DFT results

monoclinic zirconium(IV) oxide, (001) slab, 5.2 Å thick; HSE06@PBE; ionization energy: 8.30 eV
Pb3 S1 Se2 in P-3m1, no. 164, (11-20) slab, 4.3 Å thick; GGA-PBEsol (remark: doubtful: it includes the strain energy of another functional's geometry); surface energy σ: 0.33 J m-2
C2 Hf1 Ta1 in R-3m, no. 166, (11-20) slab, 4.8 Å thick; GGA-PBE; surface energy σ: 3.58 J m-2
Co3 Ni1 Si8 in Pm-3m, no. 221, neutral antisite Ni on the Si sublattice, pure-element reservoirs, 24-atom supercell; LDA (remark: doubtful: it includes the strain energy of another functional's geometry); E_form: 1.29 eV
Co1 Fe1 Ni1 in P3m1, no. 156, (11-20) slab, 6.2 Å thick; r²SCAN (remark: doubtful: it includes the strain energy of another functional's geometry); surface energy σ: 2.36 J m-2
AlAs (aluminium arsenide), (110)-oriented film, thickness of about 14 Å, with substitution of the outermost As by N; r²SCAN; conduction band minimum below the vacuum level: 4.43 eV
cubic perovskite strontium tin oxide; GGA-PBE; mean atomic volume: 13.9 Å³/atom [expt.: SrSnO3 (Pnma): volume 13.07 Å³/atom (diffraction)]
Ag1 Cu1 O2 in C2/m, no. 12, (010) slab, 7.1 Å thick; LDA (remark: doubtful: it includes the strain energy of another functional's geometry); surface energy σ: 1.81 J m-2